tetragonal AuLa2LiO2Se2 (space group No. 115), +2.4% biaxial strain in the (001) plane by r2SCAN+D3(BJ)-ATM => volume per atom 19 A^3/atom
trigonal BaO2Zn (space group No. 152), -2% uniaxial strain along [1-100] by r2SCAN+rVV10 => volume per atom 16 A^3/atom; vs experiment: unstrained BaO2Zn (P3121): volume = 16.84 Å³/atom (diffraction)
monoclinic CaK4Se2SnTe2 (space group No. 6), on the lattice of K4SnPbSe2Te2 by PBEsol => frequency of the lowest Γ-point optical mode (negative values denote imaginary frequencies) 30.28 cm⁻¹
Sc3Y2GaN6 (space group P3m1), on the lattice of Sc3In2GaN6 by r2SCAN => static ε_r 12